Computed values

MoTaNbC3 [I4mm] | SevenNet-l3i5 (machine-learned potential) | min. optical phonon freq. at Γ (imag. as negative) -86.60 1/cm
Ga5P4As [R3m], -0.8% uniaxial strain along [1-100] | SevenNet-l3i5 (machine-learned potential) | ΔE vs. the undeformed cell 0.422 meV per atom | σ (uniaxial, tension positive) -0.790 GPa
L10 FePt, -0.5% (001) biaxial strain | LDA | strain perpendicular to the (001) plane 0.501 %
hexagonal diamond Si [P63/mmc] | GW (G₀W₀@PBE) | computed band gap 0.9 eV; vs experimental value: band gap 1.2 eV (4-layer polytype, optical transmission)
LuNiP [F-43m] | PBE | C44 41.81 GPa | Poisson's ratio from the Hill-averaged bulk and shear moduli 0.319 | polycrystalline longitudinal sound velocity 4.576 km/s | polycrystalline transverse sound velocity 2.358 km/s | Debye temperature Θ_D from the average sound velocity 306.4 K
CaPb2 [P63/mmc] | r²SCAN | electronic density of states near the Fermi level (within about 0.2 eV) 0.377 states/eV per atom
Al2PAs [R3m] | PBEsol | hole eff. mass (directional harmonic avg.) 0.283 m_0 | Hill-averaged shear modulus G_H 42.49 GPa | Hill Young's modulus E_H 108.1 GPa | C11 144.2 GPa | C12 51.24 GPa
CrMoC2 [P4/mmm] | MACE-MPA-0 (machine-learned potential) | min. optical phonon freq. at Γ (imag. as negative) -280.4 1/cm
4H-ZnS [P63mc], +1% biaxial strain in the (0001) plane | PBE | CBM effective mass 0.17 m_0; vs experimental value: unstrained ZnS (phase not stated): electron mass 0.28 m_e (300 K)
InGaO3 [R3c] | PBEsol | formation enthalpy -1.8 eV atom⁻¹
Mg2HgZn3S6 [P3m1] | PBEsol | computed band gap 1.0 eV
CoAgAl [I4mm], +1.6% uniaxial strain along [001], other dimensions held | PET-OMAD-S (machine-learned potential) | ΔE vs. the undeformed cell 1.671 meV per atom | σ (uniaxial, tension positive) 2.475 GPa
SiGe7 [P-43m], -1% (001) biaxial strain | B3PW91 (remark: doubtful: the step to a band edge, which was taken from another method's bands, may not hold here) | computed band gap 1.1 eV
In8Se5S3 [P3m1] | MACE-MPA-0+D3(BJ) (machine-learned potential) | min. optical phonon freq. at Γ (imag. as negative) 11.69 1/cm
V2CSi [R-3m] | LDA (remark: doubtful: it includes the strain energy of another functional's geometry) | formation enthalpy -0.5 eV atom⁻¹
YGaAl2N4 [C2/m], +1% uniaxial strain along [100] | HSE06@PBE | computed direct band gap 3.119 eV